When tetragonal InAlB2Sb4 (I-42m, #121) is calculated with HSE06, the calculated electronic band gap is 0.22 eV.
We ran vdW-DF-cx on SrRu2S6 (P-31m) and found that its calculated electronic band gap is 0.00 eV.
When Na2SeO4 (Cmcm) (on the lattice of Na2SO4) is calculated with revTPSS, the calculated electronic band gap is 3.87 eV.
When cubic beryllium telluride (F-43m, #216) (sheared by +4.5% between the [110] and [001] axes) is calculated with r2SCAN, the calculated electronic band gap is 2.13 eV. Experimentally, unstrained BeTe (F-43m) has a band gap of 2.8 eV.
When tetragonal Fe4CoPd2Ni (I4/mmm, #139) ((001) biaxial strain, ε = +1.2%) is calculated with HSE06, the calculated electronic band gap is 0.00 eV.
When cubic RuPtAgAl (F-43m, #216) is calculated with HSE06, the calculated electronic band gap is 0.00 eV.
When SnSe (P63/mmc) (on the lattice of SnS) is calculated with HSE12s, the calculated electronic band gap is 0.00 eV. When unstrained SnSe (orthorhombic alpha-SnSe, Pnma) is measured, the band gap is 0.96 eV (single crystal, 300 K).
When monoclinic Li2CdPbO4 (P2/m, #10) is calculated with r2SCAN, the calculated electronic band gap is 1.08 eV.
We ran r2SCAN on hexagonal dinickel germanide (P63/mmc, #194) (+1.6% [11-20] uniaxial strain, lateral dimensions fixed) and found that its calculated electronic band gap is 0.00 eV.
We ran LDA on tetragonal potassium hexabromostannate (I4/m, #87) and found that its calculated electronic band gap is 1.52 eV.
When In5AsSb4 (R-3m) (at 2 GPa) is calculated with PBEsol, the calculated electronic band gap is 0.00 eV.
When tetragonal Nd2NiO4 (I4/mmm, #139) is calculated with HSE06 (remark: doubtful: the run may have ended in a false, metastable or unconverged electronic or spin state), the calculated electronic band gap is 0.00 eV.
When trigonal K2TiN2 (P-3m1, #164) is calculated with r2SCAN, the calculated electronic band gap is 0.00 eV.
We ran r2SCAN on trigonal InAl2N2P (P3m1, #156) and found that its calculated electronic band gap is 0.00 eV.
When an atomically thin sheet of WMoO6 is calculated with GW (G0W0@PBE), the calculated electronic band gap is 3.55 eV.
We ran PBEsol+U+SOC on tetragonal URu2Si2 (I4/mmm, #139) (remark: not the ground state) and found that its calculated electronic band gap is 0.00 eV. As measured, it has a band gap of 0 eV (a metal, no gap).
We ran HSE06+D3(BJ) on gamma-SeO2 (Pmc21) (+1.8% shear strain between [001] and [100]) and found that its calculated electronic band gap is 5.08 eV.
When tetragonal CH4N2Te (P4/nmm, #129) is calculated with HSE06+D3(BJ), the calculated electronic band gap is 3.81 eV.
When triclinic NF (P-1, #2) is calculated with DD-RSH-CAM, the calculated electronic band gap is 12.60 eV.
We ran PBEsol on monoclinic Rb3KCa2Pb2 (Pm, #6) and found that its calculated electronic band gap is 0.00 eV.
We ran TASK on monoclinic La2Cu2Au3 (C2/m, #12) (lattice parameters set to La2Pd2Au3 values) and found that its calculated electronic band gap is 0.00 eV.
We ran r2SCAN on monoclinic Sn4GeSiC2 (Pm, #6) (external pressure of 4 GPa) and found that its calculated electronic band gap is 0.00 eV.
When MoNi7 (P-6m2) (+1% biaxial strain in the (0001) plane, other dimensions held) is calculated with HSE12s, the calculated electronic band gap is 0.00 eV.
When orthorhombic Sc4TaP5 (Immm, #71) is calculated with r2SCAN, the calculated electronic band gap is 0.00 eV.
When monoclinic Sb2RuFeO6 (Cm, #8) (-1.5% uniaxial deformation along [100]) is calculated with PBEsol, the calculated electronic band gap is 0.00 eV.
We ran PBEsol on orthorhombic Mg5Pt3 (Cmmm, #65) and found that its calculated electronic band gap is 0.00 eV.
We ran HSE06 on Hf8Mo (I4/mmm) (on the lattice of Ta8Mo) and found that its calculated electronic band gap is 0.00 eV.
When tetragonal mercurous iodide (I4/mmm, #139) is calculated with HSE06+D3, the calculated electronic band gap is 2.56 eV. Experiment gives HgI (I4/mmm) a band gap of 2.37 eV (at 300 K, by optical absorption, on a single crystal).
We ran PBEsol+DMFT on orthorhombic TiV2C2 (Immm, #71) and found that its calculated electronic band gap is 0.00 eV.
We ran HSE06 on PbSb2O6 (Pmma) and found that its calculated electronic band gap is 3.26 eV. Experimentally, PbSb2O6 (P-31m) has a band gap of 3.54 eV (powder, UV-vis diffuse reflectance).
We ran HSEsol+SOC on cubic Ti3GaC (Pm-3m, #221) ((001) biaxial strain, ε = -1.5%) and found that its calculated electronic band gap is 0.00 eV.
When rhombohedral KAgC2N2 (R-3m, #166) (-3% uniaxial deformation along [1-100]) is calculated with HSE06, the calculated electronic band gap is 4.57 eV.